At the HISS level, L12 Pd3V (+1.5% uniaxial strain along [111]) (remark: not the ground state; doubtful; without LO-TO splitting) shows a highest optical phonon frequency at Γ of 203 cm^-1. According to Stillinger-Weber (force field), beta-HgS (F-43m) (+0.5% uniaxial strain along [001]) (remark: without LO-TO splitting) has a highest optical phonon frequency at Γ of 349 cm^-1. Experimentally, HgS (F-43m) has a highest zone-centre phonon of 177 cm⁻¹ (film, optical spectra). According to r2SCAN meta-GGA, AgNi3Co2 (P4/mmm) (-0.75% biaxial strain in the (001) plane) (remark: without LO-TO splitting) has a highest optical phonon frequency at Γ of 274 cm^-1. According to rVV10, Ca2Ba2IBr7 (Cm) (on the lattice of Sr2Ca2IBr7) (remark: without LO-TO splitting) has a highest optical phonon frequency at Γ of 215 cm^-1. At the DFT-LDA level, MgAuCa2 (P4/mmm) (remark: without LO-TO splitting) shows a highest optical phonon frequency at Γ of 268 cm^-1. According to r2SCAN meta-GGA, Si3CSn2 (Imm2) (-0.75% biaxial strain in the (100) plane) (remark: without LO-TO splitting) has a highest optical phonon frequency at Γ of 533 cm^-1. At the PET-OMat-S (machine-learned potential) level, PtV (P4/mmm) (-2% biaxial strain in the (001) plane) (remark: without LO-TO splitting) shows a highest optical phonon frequency at Γ of 231 cm^-1. According to HSE06 hybrid DFT, ruthenium monoboride (P-6m2) (remark: without LO-TO splitting) has a highest optical phonon frequency at Γ of 550 cm^-1. At the r2SCAN meta-GGA level, anti-CdI2-type ditantalum carbide (+3.6% shear strain between [11-20] and [1-100]) (remark: without LO-TO splitting) shows a highest optical phonon frequency at Γ of 683 cm^-1. According to SevenNet-0 (machine-learned potential), FeLaGe3 (I4mm) (remark: without LO-TO splitting) has a highest optical phonon frequency at Γ of 261 cm^-1. According to PET-OMat-S (machine-learned potential), MnCr3Hf2 (R-3m) (+2.4% uniaxial strain along [11-20]) (remark: without LO-TO splitting) has a highest optical phonon frequency at Γ of 339 cm^-1. According to PET-OMAD-S (machine-learned potential), A15 V3Ir (Pm-3n) (+1.2% biaxial strain in the (111) plane) (remark: without LO-TO splitting) has a highest optical phonon frequency at Γ of 308 cm^-1.